Simulation summary

We ran rSCAN on HfPtTe4 in P2/m (remark: doubtful: it includes the strain energy of another functional's geometry) and found that its energy of formation is -0.56 eV/atom. We ran PET-OMat-S (machine-learned potential) on B2 MgAu in Pm-3m (+1.5% isotropic strain within the (111) plane) and found that its energy relative to the unstrained cell is 3.948 meV/atom and its mean in-plane stress, positive in tension is 2.285 GPa. We ran DFT-LDA on ZrPdTe4 in P-3m1 and found that its density of states within about 0.2 eV of the Fermi level is 0.344 states/eV per atom. We ran r²SCAN on Li6SbBi in R-3m (+1% isotropic strain within the (0001) plane) and found that its lattice constant a is 4.719 Å, its lattice constant c is 22.89 Å, its density is 4.202 g/cm³, its mean distance to the nearest neighbour is 2.843 Å and its strain normal to the (0001) plane is 0.056 %. When In2NAs in R3m (+1% biaxial strain in the (11-20) plane) is calculated with SevenNet-l3i5 (machine-learned potential), the volume is 22.0 Å³/atom. When CdGeO2Br2 in Pmm2 is calculated with DFT-LDA, the energy of formation is -1.21 eV/atom. When Rh3PtNi2Al6 in P4mm is calculated with r²SCAN+rVV10, the energy of formation is -0.95 eV/atom. As measured, unstrained PbZrO3 (Pbam) has a static permittivity of 200. We ran GGA-PBEsol on lead(II) zirconate (PbZrO3) in P4mm (with the lattice vectors of PbTiO3) and found that its static permittivity is 106.4. When SnGe in P3m1 (+1.2% isotropic strain within the (0001) plane) is calculated with GGA-PBEsol, the strain normal to the (0001) plane is -0.610 %. When Pb2ZrSnO6 in Amm2 is calculated with GGA-PBEsol, the volume is 14.1 Å³/atom. In experiments on Ge (Fd-3m), the volume is 22.63 Å³/atom (298 K, diffraction). When 4H-germanium in P63/mmc is calculated with GGA-PBE, the volume is 24.6 Å³/atom. Experiment gives CsF (Fm-3m) at ambient pressure a volume of 27.11 Å³/atom (diffraction). When rock-salt CsF in Fm-3m (at 3 GPa) is calculated with AM05, the volume is 24.8 Å³/atom. We ran GGA-PBE on a 2D sheet of ScTeCl and found that its ionization energy is 6.99 eV. We ran PET-MAD-S 1.6 (machine-learned potential) on Ga2AlN2Sb in P3m1 and found that its volume is 16.1 Å³/atom. When SnSi4C5 in R3m is calculated with PET-OMAD-S (machine-learned potential), the lowest optical phonon at the zone centre (negative if imaginary) is 97.75 cm⁻¹. We ran DFT-LDA on Ta3Si3C5 in Cm and found that its calculated band gap is 0.00 eV. When GaSb (F-43m) is measured, a = 6.12 Å (zincblende, 293 K). We ran GGA-PBEsol on gallium(III) antimonide (GaSb) and found that its mean distance to the nearest neighbour is 2.648 Å, its lattice constant a is 6.115 Å and its mean distance from the Sb site to its 4 nearest neighbours is 2.648 Å. We ran DFT-LDA on PtNiTe2 in R3m and found that its density of states within about 0.2 eV of the Fermi level is 0.521 states/eV per atom, its mean Fermi velocity is 7.004 10⁵ m/s, its shear modulus (Hill average) is 26.11 GPa, its Young's modulus (Hill average) is 70.20 GPa, its elastic constant C11 is 145.5 GPa and its elastic constant C12 is 79.94 GPa. When a 2D sheet of Ta4MoS10 is calculated with r²SCAN+SOC, the calculated band gap is 0.00 eV. When Al2NAs in P3m1 (with the lattice vectors of Al2NP) is calculated with GGA-PBE, the elastic constant C33 is 248.5 GPa, the elastic constant C44 is 38.58 GPa, the Poisson's ratio (Hill average) is 0.348, the longitudinal speed of sound in a polycrystal is 6.885 km/s, the transverse speed of sound in a polycrystal is 3.323 km/s and the elastic Debye temperature is 448.4 K. As measured, unstrained BN (phase not stated) has a band gap of 6.0 eV (indirect). When wurtzite boron nitride (+1% isotropic strain within the (11-20) plane) is calculated with HSE06@PBE, the calculated band gap is 6.53 eV. When In3Ga3N4Sb2 in P3m1 is calculated with DFT-LDA, the density of states within about 0.4 eV of the Fermi level is 0.244 states/eV per atom. When Sc4InN5 in R-3m (+3% isotropic strain within the (0001) plane) is calculated with GGA-PBEsol, the mean electron mass is 0.39 m_e. When SnZnO2 in R3m is calculated with GGA-PBE, the density is 5.518 g/cm³, the mean distance to the nearest neighbour is 2.093 Å, the lattice constant a is 3.342 Å, the lattice constant c is 20.17 Å and the mean distance from the Sn site to its 4 nearest neighbours is 2.430 Å.